DFT results

C₁₁Si [Cm, no. 8]
functional: PET-OMat-S (machine-learned potential)
K_0: 352 GPa

RbCdSb [P4/nmm, no. 129]
functional: PBEsol
remark: without LO-TO splitting
highest-frequency Γ mode without LO–TO splitting: 140 1/cm

wurtzite ZnS [P6₃mc, no. 186], -0.5% biaxial strain in the (0001) plane
functional: SCAN
volume: 19 A^3/atom
lab value: unstrained ZnS (P63mc): volume = 19.81 Å³/atom (diffraction)

NiSnTa₂O₈ [C2/m, no. 12]
functional: LDA
remark: doubtful
hole effective mass m_h* harmonically averaged over directions: 8.001 mₑ

BaTiO₂S [Pmm2, no. 25], -0.8% biaxial strain in the (010) plane
functional: MACE-MPA-0+D3(BJ) (machine-learned potential)
volume: 17 A^3/atom

beta-NaS [P63/mmc], +3% biaxial strain in the (0001) plane, other dimensions held
functional: PBE
total energy per atom referenced to zero strain: 9.189 meV per atom
average in-plane stress (tensile positive): 2.020 GPa

GeSi₄C₄Sn [P3m1, no. 156], +1.6% biaxial strain in the (11-20) plane
functional: SevenNet-0 (machine-learned potential)
total energy per atom referenced to zero strain: 5.576 meV per atom
average in-plane stress (tensile positive): 4.104 GPa

WMo6 [Fmmm]
functional: r2SCAN+rVV10
volume: 16 A^3/atom

Pt2Ni2GeSi3 [Pm], +1.6% biaxial strain in the (001) plane
functional: r2SCAN
density of states N(E) averaged over approximately E_F ± 0.2 eV: 0.214 states/eV per atom

Au₃Cd₂ [C2/m, no. 12]
functional: LDA (VWN)
computed energy band gap: 0.0 eV

Ga₃AlN₄ [Amm2, no. 38]
functional: PBEsol
hole effective mass m_h* harmonically averaged over directions: 0.435 mₑ

MnPS₃ [C2/m, no. 12], +1.5% biaxial strain in the (001) plane
functional: rev-vdW-DF2
first-shell S bond distance (max.): 2.052 Å
lattice strain perpendicular to the (001) planes: -0.598 %